Simulation summary

* tetragonal RuPtCo₄Si₆ in I4̄2m, tetragonal: PET-OMat-S (machine-learned potential) ΔEf -0.31 eV/atom
* tetragonal HfSi₃N₄ in P4/mmm, tetragonal: PBEsol (remark: doubtful) ΔEf -0.23 eV/atom
* rhombohedral ordered Hg₀.₅Mg₀.₅Se in R3m, rhombohedral: r2SCAN+rVV10 (remark: doubtful: it includes the strain energy of another functional's geometry) ΔEf -0.82 eV/atom
* orthorhombic LaPt₂GeGa in Pmm2, orthorhombic: PET-MAD-S 1.6 (machine-learned potential) ΔEf -1.06 eV/atom
* trigonal ordered InTe₀.₂₅Se₀.₂₅S₀.₅ in P3m1, trigonal: SevenNet-l3i5+D3(BJ) (machine-learned potential) ΔEf -0.47 eV/atom
* trigonal Ge₂BiScO₅ in P3m1, trigonal: SCAN (remark: doubtful: it includes the strain energy of another functional's geometry) ΔEf -1.63 eV/atom
* rhombohedral TiSn₃S₈ in R3̄m, rhombohedral: r²SCAN ΔEf -0.70 eV/atom
* orthorhombic ordered AlP₀.₇₅Sb₀.₂₅ in Amm2, orthorhombic: PBE ΔEf -0.45 eV/atom
* trigonal CsRbZrF₆ in P3̄m1, trigonal, ordered P3̄m1 structure with 0% unlike-atom pairs: PET-MAD-S 1.6 (machine-learned potential) ΔEf -3.71 eV/atom
* monoclinic CSi₂O₆ in C2, monoclinic: PBE ΔEf -2.05 eV/atom
* trigonal CoCu₂Ni in P3m1, trigonal: PBEsol ΔEf 0.05 eV/atom
* tetragonal CsAgO in I4/mmm, tetragonal, initial space group I4/mmm: MACE-MPA-0 (machine-learned potential) ΔEf -0.87 eV/atom
* Li2TaNbO6 in P4/m: PBEsol ΔEf -2.60 eV/atom
* rhombohedral MgReAs₂ in R3m, rhombohedral: rev-vdW-DF2 ΔEf 0.36 eV/atom
* monoclinic ordered Hf₀.₅Zr₁.₅CN in Cm, monoclinic: TPSS (remark: doubtful: it includes the strain energy of another functional's geometry) ΔEf -1.51 eV/atom
* hexagonal CaMg₂ in P6₃/mmc, hexagonal: PBE+D3(BJ) ΔEf -0.16 eV/atom [observed: formation enthalpy -39.4 kJ/mol (by acid solution calorimetry)]
* hexagonal CsBa₂ in P6₃/mmc, hexagonal: PW91 ΔEf 0.14 eV/atom
* TaRuCN in P3m1: PBEsol ΔEf -0.15 eV/atom
* cubic ZnFeCo₄S₈ in F4̄3m, cubic: PBE ΔEf -0.45 eV/atom
* rhombohedral double perovskite Ba₂BiSbO₆: LDA (remark: doubtful: it includes the strain energy of another functional's geometry) ΔEf -2.34 eV/atom
* trigonal ScB₂N₃ in P3m1, trigonal: rev-vdW-DF2 ΔEf -0.73 eV/atom
* trigonal PdTeSe in P3m1, trigonal: rev-vdW-DF2 ΔEf -0.32 eV/atom
* monoclinic LuTaO₄ in P2/c, monoclinic: PBE ΔEf -3.29 eV/atom
* monoclinic HfNb₃O₈ in C2/m, monoclinic: PBEsol ΔEf -2.84 eV/atom